DFT results

ordered In0.5Al0.5Sb (Cm); LDA (VWN); near-Fermi-level density of states (DOS, window half-width ≈ 0.2 eV) 0.444 states/eV per atom
ordered In0.5Ga0.5N (Pmmn); rev-vdW-DF2; calculated direct gap E_g,dir 0.279 eV; vs observed: In0.5Ga0.5N (alloy, wurtzite, P63mc): band gap 1.75 eV (film, 295 K, optical absorption)
CoPt3Ge4 (Pm), (010) plane strained biaxially by +1.6%, remaining dimensions unchanged; DFT (PBE); near-Fermi-level density of states (DOS, window half-width ≈ 0.2 eV) 0.387 states/eV per atom; E_strain 7.606 meV/atom; average in-plane stress (tensile positive) 4.731 GPa
Ta3Ti5Si8 (Pmm2); PET-OMat-S (machine-learned potential); volume per atom 15 A^3/atom
tungsten trioxide (Pm-3m), uniaxial strain ∥ [111]: +2.4%, transverse dimensions constant; GW (G0W0 from PBEsol); calculated band-gap energy 1.1 eV; vs observed: WO3 (P21/c): band gap 2.7 eV (n-type)
W5Mo (Cmmm); PW91; near-Fermi-level density of states (DOS, window half-width ≈ 0.2 eV) 0.518 states/eV per atom
YRh2Ge2 (I4/mmm); DFT (PBEsol); ΔH_f -0.9 eV per atom
Ba2ZrRuO6 (P4/mmm); DFT (PBE); volume per atom 14 A^3/atom